First-principles data

formula	space group	case	observed	functional	remark	result
monoclinic CsScSe₂	C2/c	-	-	SevenNet-l3i5+D3(BJ) (machine-learned potential)	-	minimum optical phonon frequency ω_min at the Γ point (imaginary modes negative) 22.58 cm^-1
CuCd2InS4	Cm	-	-	r2SCAN	-	enthalpy of formation -0.7 eV/atom
triclinic Ba₂Na₂O₂S₄U	P1̄	-	-	HSE06	-	d_max from O to its first coordination shell 1.851 Å
tetragonal As₄La₅Sb	I4/mmm	-	-	SG4	-	DOS within ~0.2 eV of E_F 0.108 states/eV per atom
tetragonal CdSeSnTe	P4/mmm	at 1 GPa	-	HSE06	-	DOS within ~0.2 eV of E_F 0.130 states/eV per atom
Ti2Rh2In	P4/mbm	-	-	PBEsol	-	mean atomic volume 16 A^3/atom
tetragonal Cu₅Ti₃	P4/mmm	-	-	SevenNet-l3i5 (machine-learned potential)	-	minimum optical phonon frequency ω_min at the Γ point (imaginary modes negative) 85.24 cm^-1
Hg5ZnSTe5	P3m1	-	-	Stillinger-Weber (force field)	-	incompressibility 48 GPa
hexagonal AuCN	P6mm	-	-	r2SCAN	doubtful	direction-averaged hole mass m_h (harmonic mean) 2.206 m₀
beta-brass (CuZn)	-	-	volume = 12.77 Å³/atom (diffraction)	r2SCAN	-	mean atomic volume 13 A^3/atom
rhombohedral F₆GeSr	R3̄	-	-	PBEsol	-	average electron effective mass 0.68 m₀
Ga2BPAs2	Imm2	+3% biaxial strain in the (001) plane	-	evGW0@r2SCAN	-	computed band gap E_g 1.0 eV
trigonal CuNi₂Ti₃	P3̄m1	-	-	LAK	doubtful: it includes the strain energy of another functional's geometry	enthalpy of formation -0.2 eV/atom
cubic Co	Pm3̄n	-	Co (P63/mmc): saturation moment per atom = 1.7 μB (bulk)	LAK	-	magnetic moment per atom 1.9 μB per atom
cubic GeHf₅N₈	F4̄3m	-	-	PBEsol	doubtful	ε_∞ (isotropic average) 9.597; directionally averaged long-wavelength refractive index 3.098
orthorhombic B₄Mn	Pnnm	+1.5% [100] uniaxial strain	-	r2SCAN	-	magnetic moment per atom 0.1 μB per atom
orthorhombic Cd₃MgS₂Se₂	Cmmm	uniaxial ε_[010] = +1%, ε_⊥ = 0	-	r2SCAN	-	mean nearest-neighbour distance 2.745 Å; minimum first-shell distance around Mg 2.700 Å; d_max from Mg to its first coordination shell 2.790 Å
tetragonal VW₂	I4/mmm	-	-	RPA@PBEsol	doubtful: it includes the strain energy of another functional's geometry	enthalpy of formation -0.1 eV/atom
tetragonal MoNb₂Ru	P4/mmm	-	-	PET-OMat-S (machine-learned potential)	-	incompressibility 220 GPa
monoclinic C₅H₄F₂OS₂	C2/c	-	-	r2SCAN+D3(BJ)	-	incompressibility 8 GPa
hexagonal CaCdHP	P6₃mc	(0001)-plane biaxial strain: +1%	-	LDA	-	direction-averaged hole mass m_h (harmonic mean) 0.617 m₀
orthorhombic GeOZr₃	Cmcm	-	-	r2SCAN	-	a-axis length 3.541 Å; cell length b 11.08 Å; cell parameter along the c axis 8.561 Å; mass density 7.165 g/cm³; mean nearest-neighbour distance 2.390 Å
trigonal F₆Li₂Mo	P312	(0001)-plane biaxial strain: -1.5%	-	PET-OMat-S (machine-learned potential)	-	strain energy E_s 1.520 meV per atom; average in-plane stress (tensile positive) -1.398 GPa
monoclinic CdCu₂S₃SeSn	Cc	-	-	PET-OMAD-S (machine-learned potential)	-	mean atomic volume 22 A^3/atom